{"compound": "ordered ZnS0.5Se0.25Te0.25", "space_group": "Pm, #6", "method": "LDA", "calculated widest gap near the Fermi level [eV]": 0.869, "calculated gap between filled and empty levels [eV]": 0.869}
{"compound": "ordered InP0.2As0.8", "space_group": "Cm, #8", "method": "HSEsol", "calculated widest gap near the Fermi level [eV]": 0.434, "calculated gap between filled and empty levels [eV]": 0.434}
{"compound": "ordered Sn0.5Ge0.5O2", "space_group": "Pmn2_1, #31", "method": "HSE", "calculated widest gap near the Fermi level [eV]": 2.504, "calculated gap between filled and empty levels [eV]": 2.504}
{"compound": "GeSb2S4", "space_group": "R3m, #160", "system": "substitutional Mg on the Sb site (site 1 of 2), 1/8 substitution", "method": "rev-vdW-DF2", "calculated widest gap near the Fermi level [eV]": 0.435, "calculated gap between filled and empty levels [eV]": 0.000}
{"compound": "MnSbSe2I", "space_group": "C2/m, #12", "method": "HSE", "calculated widest gap near the Fermi level [eV]": 1.556, "calculated gap between filled and empty levels [eV]": 1.556, "largest spin moment on one atom [μB]": 4.510}
{"compound": "GeSi2N4", "space_group": "Imma, #74", "method": "PBE0", "calculated widest gap near the Fermi level [eV]": 3.946, "calculated gap between filled and empty levels [eV]": 3.946}
{"compound": "AlGa4YN6", "space_group": "Cm, #8", "method": "AM05", "calculated widest gap near the Fermi level [eV]": 2.189, "calculated gap between filled and empty levels [eV]": 2.189}
{"compound": "Al4Ga2PAs5", "space_group": "P3m1, #156", "method": "vdW-DF-cx", "calculated widest gap near the Fermi level [eV]": 1.282, "calculated gap between filled and empty levels [eV]": 1.282}
{"compound": "spinel Co2ZnS4", "system": "neutral antisite S on the Co sublattice, supercell size: 28 atoms", "method": "r²SCAN", "calculated widest gap near the Fermi level [eV]": 0.249, "calculated gap between filled and empty levels [eV]": 0.000}
{"compound": "ordered BaZr0.5Ti0.5O3", "space_group": "Cm, #8", "method": "r²SCAN0", "calculated widest gap near the Fermi level [eV]": 5.088, "calculated gap between filled and empty levels [eV]": 5.088, "experimental value": "BaZr0.5Ti0.5O3 (alloy, Pm-3m): band gap = 3.3 eV (diffuse reflectance)"}
{"compound": "β-BiI", "space_group": "C2/m, #12", "system": "substitutional Te on the I site (site 1 of 2), 8.33% Te doping", "method": "PBE+D3(BJ)", "calculated widest gap near the Fermi level [eV]": 0.415, "calculated gap between filled and empty levels [eV]": 0.000, "experimental value": "undoped BiI (C2/m): band gap = 0.09 eV (ARPES)"}
{"compound": "Sn2HfSiO8", "space_group": "Cmmm, #65", "method": "HSE06@PBE", "calculated widest gap near the Fermi level [eV]": 4.075, "calculated gap between filled and empty levels [eV]": 4.075}
{"compound": "Mg2SrSb2", "space_group": "P-3m1, #164", "method": "HSE06@PBE", "calculated widest gap near the Fermi level [eV]": 1.550, "calculated gap between filled and empty levels [eV]": 1.550}
{"compound": "ordered PbZr0.5Ti0.5O3", "space_group": "P4mm, #99", "system": "neutral Pb vacancy (site 2 of 2), supercell size: 30 atoms", "method": "GGA-PBE", "calculated widest gap near the Fermi level [eV]": 1.254, "calculated gap between filled and empty levels [eV]": 0.586}
{"compound": "α-cristobalite SiO2", "space_group": "P4_12_12, #92", "system": "substitutional Sb on the Si site, 12.5% Sb doping", "method": "HSE06@PBE", "calculated widest gap near the Fermi level [eV]": 3.309, "calculated gap between filled and empty levels [eV]": 1.853, "net spin moment of the cell [μB]": 1, "largest spin moment on one atom [μB]": 0.184, "experimental value": "undoped SiO2 (amorphous, fused silica): band gap = 9.0 eV (298 K)"}
{"compound": "GaSe", "system": "two-dimensional structure", "method": "HSE06@PBE", "calculated widest gap near the Fermi level [eV]": 2.811, "calculated gap between filled and empty levels [eV]": 2.811}
{"compound": "HfTiNi2Sn2", "space_group": "Pmn21", "method": "LDA", "calculated widest gap near the Fermi level [eV]": 0.442, "calculated gap between filled and empty levels [eV]": 0.442}
{"compound": "RbO3Cl", "space_group": "R3m, #160", "method": "PBE0@PBE", "calculated widest gap near the Fermi level [eV]": 7.755, "calculated gap between filled and empty levels [eV]": 7.755}
{"compound": "ordered Cd0.25Zn0.75O", "space_group": "Pm, #6", "system": "substitutional Mg on the Zn site (site 1 of 3), 1/12 substitution", "method": "PBE+U", "calculated widest gap near the Fermi level [eV]": 0.595, "calculated gap between filled and empty levels [eV]": 0.595, "experimental value": "Cd0.25Zn0.75O (alloy, P63mc): band gap = 2.46 eV (film, near-band-edge luminescence)"}
{"compound": "Al7SnSe6S2", "space_group": "Cm", "system": "far pair", "method": "LDA", "calculated widest gap near the Fermi level [eV]": 0.782, "calculated gap between filled and empty levels [eV]": 0.000}
{"compound": "ordered Ge0.2Si0.8", "space_group": "Cm, #8", "method": "r²SCANh", "calculated widest gap near the Fermi level [eV]": 1.325, "calculated gap between filled and empty levels [eV]": 1.325, "experimental value": "Ge0.2Si0.8 (alloy, amorphous): optical gap = 1.62 eV (film, hydrogenated (a-Si1-xGex:H), glow discharge)"}
{"compound": "ordered WS1.5Se0.5", "space_group": "P3m1, #156", "system": "ε_biaxial = +1%, strain plane (0001)", "method": "HSE", "calculated widest gap near the Fermi level [eV]": 1.356, "calculated gap between filled and empty levels [eV]": 1.356}
{"compound": "α-WO3", "space_group": "P4/nmm, #129", "method": "HSE", "calculated widest gap near the Fermi level [eV]": 1.693, "calculated gap between filled and empty levels [eV]": 1.693, "experimental value": "WO3 (monoclinic): band gap = 2.6 eV (approximate value)"}
{"compound": "hafnon (HfSiO4)", "system": "substitutional Zr on the Hf site, 1/6 substitution", "method": "GGA-PBE", "remark": "doubtful", "calculated widest gap near the Fermi level [eV]": 4.721, "calculated gap between filled and empty levels [eV]": 4.721, "experimental value": "undoped HfSiO4 (amorphous): band gap = 6.0 eV"}